formula & space group & system & observed & theory & remark & result \\
\hline
AlBa2O6Os & Fm-3m & - & - & DFT (r2SCAN) & not the ground state & lattice parameter a 7.914 angstrom; ρ_calc 7.878 g/cc; mean nearest-neighbour distance 2.134 angstrom \\
BaBi2Ni2O7 & R32 & - & - & DFT (r2SCAN) & - & net spin moment 0.0 μB per atom \\
cubic BaZrO3 & Pm-3m & -2% uniaxial strain along [111] & unstrained BaZrO3 (Pm-3m): volume 14.73 Å³/atom (diffraction) & MACE-MPA-0 (machine-learned potential) & - & volume 15 Å^3/atom \\
Cs2LiLaI6 & Fm-3m & - & - & DFT (r2SCAN) & doubtful & harmonic mean of the directional hole effective masses 1.042 m₀ \\